Calculated properties

* Na(NH₃)NH₂ in Cc, No. 9: DFT-r2SCAN cell volume per atom 9.7 Å3/atom
* CsMoBr₃ in P-6m2, No. 187: r2SCAN+rVV10 cell volume per atom 30.5 Å3/atom
* AgCuMnTe₂ in Cc, No. 9: DFT-r2SCAN cell volume per atom 26.6 Å3/atom
* Li₂LaAg₂ in I4/mmm, No. 139: DFT-r2SCAN cell volume per atom 21.6 Å3/atom
* Li₂CrN₂ in Ibam, No. 72: DFT-r2SCAN cell volume per atom 10.3 Å3/atom
* Cs₂BF₃(BF₄)₂ in C2, No. 5: DFT-PBEsol cell volume per atom 21.1 Å3/atom
* MnCoPt2Al2 in P4/mmm: DFT-r2SCAN cell volume per atom 13.5 Å3/atom
* Sr₅Fe₆O₁₈ in R3m, No. 160: DFT-r2SCAN cell volume per atom 11.8 Å3/atom
* KAu₄ in Cmcm, No. 63: DFT-r2SCAN cell volume per atom 30.1 Å3/atom
* SrZn2Ga2 in I4/mmm: DFT-r2SCAN cell volume per atom 20.1 Å3/atom
* KBaSb in Pnma: r2SCAN+rVV10 cell volume per atom 40.3 Å3/atom
* CsBe₄P₃ in P4/mmm, No. 123: DFT-r2SCAN cell volume per atom 17.1 Å3/atom
* CaFe₂PtO₆ in C2/c, No. 15: DFT-r2SCAN cell volume per atom 12.3 Å3/atom
* Fe₈Co₇Rh₃ in P4/mbm, No. 127: DFT-r2SCAN cell volume per atom 12.0 Å3/atom
* KLi₂Sb in Fm-3m, No. 225: DFT-PBE cell volume per atom 23.5 Å3/atom
* CaSi(OH)6 in R3: r2SCAN+rVV10 cell volume per atom 8.1 Å3/atom
* monoclinic hafnia in P2₁/c, No. 14: r2SCAN+rVV10 cell volume per atom 11.4 Å3/atom [experimental value: volume = 11.53 Å³/atom (diffraction)]
* Ba₂BC₂N₂(CN) in P2₁/m, No. 11: DFT-r2SCAN cell volume per atom 19.1 Å3/atom
* MnF3 in P21/c: r2SCAN+U cell volume per atom 13.1 Å3/atom [experimental value: MnF3 (C2/c): volume = 12.55 Å³/atom (diffraction)]
* CsAg₂As in I4₁/amd, No. 141: r2SCAN+rVV10 cell volume per atom 33.8 Å3/atom
* Rb₃NiS₃ in C2/m, No. 12: DFT-r2SCAN cell volume per atom 30.7 Å3/atom
* LaMn₃Cr₄O₁₂ in Im-3, No. 204: DFT-PBE cell volume per atom 10.2 Å3/atom
* Y3PdAl5 in P-62m: DFT-r2SCAN cell volume per atom 20.6 Å3/atom
* Ag₃PO₄ (silver orthophosphate) in C2, No. 5: DFT-r2SCAN cell volume per atom 13.6 Å3/atom [experimental value: Ag3PO4 (P-43n): volume = 13.68 Å³/atom (diffraction)]